Calculated properties

compound & space group & case & method & remark & result & lab value \\
\hline
CaSiN2 & I-42d & - & G0W0+BSE & - & binding energy of the lowest direct exciton 0.523 eV; energy of the lowest bright exciton 5.819 eV; refractive index at 589 nm with excitons 2.191 & - \\
CaNb2O6 & C2/m & - & HSE06+BSE & - & binding energy of the lowest direct exciton 1.234 eV; energy of the lowest bright exciton 4.506 eV; refractive index at 589 nm with excitons 2.080 & CaNb2O6 (Pbcn): refractive index 2.07 (along a, alpha index) \\
CsKWO2F4 & Cm & -1.5% biaxial strain in the (001) plane & HSE06+BSE & - & binding energy of the lowest direct exciton 3.226 eV & - \\
LiAlF4 & Cmmm & - & HSE06+BSE & - & binding energy of the lowest direct exciton 1.789 eV; energy of the lowest bright exciton 8.817 eV; refractive index at 589 nm with excitons 1.437 & - \\
YAuS2 & C2/m & on the lattice of YAuSe2 & G0W0+BSE & - & binding energy of the lowest direct exciton 0.413 eV; refractive index at 589 nm with excitons 2.592 & - \\
ordered Mg2Ge0.5Si0.5O4 & P3m1 & on the lattice of Mg4SnSiO8 & HSE06+BSE & - & binding energy of the lowest direct exciton 0.923 eV; refractive index at 589 nm with excitons 1.722 & - \\
LaAuSO2 & P2_1 & -3.6% biaxial strain in the (001) plane & G0W0+BSE & doubtful & binding energy of the lowest direct exciton 0.799 eV & - \\
K2ZnCl4 & I4/mmm & on the lattice of Rb2ZnCl4 & HSE06+BSE & - & binding energy of the lowest direct exciton 0.919 eV; energy of the lowest bright exciton 4.048 eV; refractive index at 589 nm with excitons 1.827 & - \\
SrAs2Sc2O7 & R32 & - & HSE06+BSE & - & binding energy of the lowest direct exciton 1.158 eV; energy of the lowest bright exciton 4.406 eV; refractive index at 589 nm with excitons 1.919 & - \\
ZrO2 & P4_2/nmc & - & HSE06+BSE & - & binding energy of the lowest direct exciton 0.370 eV; energy of the lowest bright exciton 5.460 eV; refractive index at 589 nm with excitons 2.337 & ZrO2 (tetragonal, P42/nmc): refractive index 2.05 (film, visible region, approximate) \\
sanmartinite (ZnWO4) & - & +1% uniaxial strain along [010] & HSE06+BSE & - & binding energy of the lowest direct exciton 0.418 eV; energy of the lowest bright exciton 4.151 eV; refractive index at 589 nm with excitons 2.324 & unstrained ZnWO4 (P2/c): refractive index 2.2 \\
rocksalt SrO & - & +2.25% uniaxial strain along [001], other dimensions held & HSE06+BSE & - & binding energy of the lowest direct exciton 0.436 eV; energy of the lowest bright exciton 4.395 eV; refractive index at 589 nm with excitons 2.072 & unstrained SrO (Fm-3m): refractive index 1.8695 (at 600 nm) \\